First-principles data

DFT-LDA run on β-titanium(III) bromide finished: volume = 24.4 Å³/atom [expt.: TiBr3 (R-3): volume = 28.21 Å³/atom (diffraction)]
GGA-PBEsol run on TaSbO5 (I4mm), at 5 GPa finished: volume = 17.7 Å³/atom
PET-OMAD-S (machine-learned potential) run on MoP (molybdenum monophosphide) (P63/mmc), started as P63/mmc finished: volume = 14.1 Å³/atom [expt.: MoP (P-6m2): volume = 14.35 Å³/atom (diffraction)]
PET-OMat-S (machine-learned potential) run on ReMnPt4Ga2 (R-3m), at 1.5 GPa finished: volume = 15.3 Å³/atom
PET-MAD-S 1.6 (machine-learned potential) run on K2Te (Fm-3m) finished: volume = 45.2 Å³/atom [expt.: volume = 45.15 Å³/atom (diffraction)]
PET-OMat-S (machine-learned potential) run on Fe4CoPt3 (I4/mmm), +1.2% biaxial strain in the (001) plane finished: volume = 13.5 Å³/atom
PET-OMat-S (machine-learned potential) run on InAl5N6 (R3) finished: volume = 11.4 Å³/atom
GGA-PBE run on GeSiO4 (P21), +2% uniaxial strain along [100] finished: volume = 15.8 Å³/atom
rev-vdW-DF2 run on NbGe2Sb (P3m1) finished: volume = 24.6 Å³/atom
rev-vdW-DF2 run on SiCO4 (Cmmm), at 4 GPa finished: volume = 7.3 Å³/atom
GGA-PBE run on CsGeI2Br (Pmmm), -1% biaxial strain in the (001) plane finished: volume = 40.6 Å³/atom
GGA-PBEsol run on Ga2AlP3 (I-4m2) finished: volume = 20.2 Å³/atom
MACE-MPA-0 (machine-learned potential) run on CrCoCuPb (F-43m) finished: volume = 15.3 Å³/atom
r²SCAN run on cubic titanium(IV) carbide, at 9 GPa finished: volume = 9.8 Å³/atom [expt.: TiC (Fm-3m) at ambient pressure: volume = 10.13 Å³/atom (diffraction)]
r2SCAN+rVV10 run on Ca3GeS (Imma) finished: volume = 28.1 Å³/atom
LAK run on SrPb3 (Pm-3m), -3% biaxial strain in the (001) plane finished: volume = 33.5 Å³/atom [expt.: unstrained SrPb3 (P4/mmm): volume = 30.84 Å³/atom (diffraction)]